Computed values

ScPb2TaO6 in No. 25, -0.5% (001) biaxial strain | HSE06 | calculated smallest direct gap: 3.778 eV
MoO2Br2, sheet, -0.5% biaxial strain in its plane | optB88-vdW | calculated smallest direct gap: 0.796 eV
Ga2Al4As3Sb3 in No. 8, -0.75% (100) biaxial strain | PBE+D3(BJ) | calculated smallest direct gap: 0.402 eV
2H-SiC in No. 186 | LDA | calculated smallest direct gap: 3.903 eV; vs measured: SiC (3C, F-43m): smallest direct gap = 5.8 eV (X5v-X1c critical point transition, assigned with band calculation, reflectivity)
Ga6N5P in No. 187 | PBE+D3(BJ) | calculated smallest direct gap: 0.226 eV
ZrSnSe4 in No. 164, -1% (0001) biaxial strain | r²SCAN+D3(BJ) | calculated smallest direct gap: 1.236 eV
Ga2AlP2Sb in P3m1 | HSE06 | calculated smallest direct gap: 0.731 eV
ZrGeO4 in No. 65 | MS2 | calculated smallest direct gap: 1.593 eV
Sc3Ga2AlN6 in No. 156, (0001)-plane biaxial strain: +3%, cell clamped out of plane | HSE06 | calculated smallest direct gap: 3.257 eV
Ta2O5 in No. 65, [001] axis strained uniaxially by +3% | HSE06@PBE | calculated smallest direct gap: 4.207 eV; vs measured: unstrained Ta2O5 (Amm2): band gap = 4.0 eV (powder, diffuse reflectance)
Ba2TiSi2O8 in P4bm | HSE06 | calculated smallest direct gap: 6.052 eV
InS in No. 58, Pnnm starting model | SCAN | calculated smallest direct gap: 2.148 eV; vs measured: smallest direct gap = 2.45 eV (single crystal, 290 K, electroreflectance)